DFT results

r²SCAN+U run on Li2BaMnV2O8 (P-3) finished: mean atomic volume = 12 Å³ per atom; vs experimental value: volume = 12.64 Å³/atom (293 K, diffraction)
r²SCAN+rVV10 run on BiGaTe2 (R3m) finished: shear modulus = 10 GPa, elastic modulus (E) = 27 GPa
revTPSS run on B2IrMo2 (Pnnm, #58) finished: ΔEf = -0.5 eV atom⁻¹
r2SCAN run on Li3AgZn (R3m) finished: net magnetization = 0.0 μ_B/atom
r²SCAN, against HSE06's band edges run on Ga6O14Sr5 (P2_1/c, #14), La at the Sr position finished: donor CTL below the CB minimum = 0.04 eV, acceptor ionization energy ΔEA from the valence band edge = 4.72 eV, ionisation energy of the defect's deepest level with respect to the closer band edge = 0.04 eV
r²SCAN+rVV10 run on IrSeSn (P2_1/c, #14) finished: density = 10.61 g/cm^3, energy above the lowest-energy combination of other phases = 60 meV/atom, energy of cohesion = 4.95 eV atom⁻¹
the study of adsorption in HSE06+D4 (starting from r²SCAN's structures) run on Al3C3Lu(11-20) surface (P6_3/mmc, #194) finished: energy change on hydrogen adsorption using the HSE06 hybrid functional with Grimme's D4 dispersion = -1.12 eV
HSE06 run on SrLu2O4 (Cmcm) finished: computed direct gap Eg^dir = 4.82 eV, computed band gap including spin-orbit coupling = 4.68 eV
r2SCAN run on GeTh2(110) surface (I4/mcm, #140) (remark: on the second side of (110), O next to Th, H to Ge and Th) finished: DFT-r2SCAN reaction barrier for H2O dissociation from the adsorbed molecular precursor = 0.35 eV, r2SCAN saddle-point energy for H2O dissociation = -0.556 eV
r²SCAN+rVV10 run on C32CaNi7O32 (R3, #146) finished: mean atomic volume = 16 Å³ per atom
r2SCAN run on Sc3BO6 (Pnma) finished: shear modulus = 86 GPa, elastic modulus (E) = 223 GPa
r2SCAN run on Ba2NbS4 (I4/mmm) finished: net magnetization = 0.0 μ_B/atom
r²SCAN+rVV10 run on Sc2MoO6 (P321) finished: shear modulus = 70 GPa, elastic modulus (E) = 186 GPa
r2SCAN run on Ca2Hf7O16 (R-3, #148), H interstitial finished: H–host binding energy for a single guest atom = -2.01 eV, volume change on inserting one H atom = 1.1 Å^3, Δμ_tot of the cell upon incorporation of a single H atom = 1 μ_B
the study of a defect in HSE06 (with r²SCAN's lattice and size correction) run on ordered Hg0.75Cd0.25Se (Pmn2_1, #31), H interstitial finished: HSE06 defect formation energy of interstitial hydrogen in the +1 charge state (Fermi level at the VBM, H2 gas reservoir) = 0.46 eV
r2SCAN run on Be2FeO10Si2Y2 (P2_1/c, #14) finished: ΔEf = -3.1 eV atom⁻¹
r2SCAN run on Fe7Ni3(510) surface (C2/m, #12) finished: work function φ = 4.8 eV
r²SCAN+rVV10 run on Ba2CuO4Sc(110) surface (P4/mmm, #123) finished: surface energy σ = 1.1 J m-2
r2SCAN run on Al2Pd5Si(201) surface (Pbam, #55) finished: work function φ = 4.9 eV
HSE06 run on AgBSe2 (I-42d, #122) finished: computed band gap = 2.6 eV
r²SCAN+rVV10 run on Ca2K3O6Sb (C2/m, #12) finished: ΔEf = -2.3 eV atom⁻¹
r2SCAN run on LaRh3Si2 (Imma, #74) finished: ΔEf = -1.1 eV atom⁻¹
HSE06 run on Nb4O32P8PdRb3 (P1, #1) finished: mean atomic volume = 16 Å³ per atom
r²SCAN+rVV10 run on ordered CaSe0.5S0.5 (I-42d, #122) finished: net magnetization = 0.0 μ_B/atom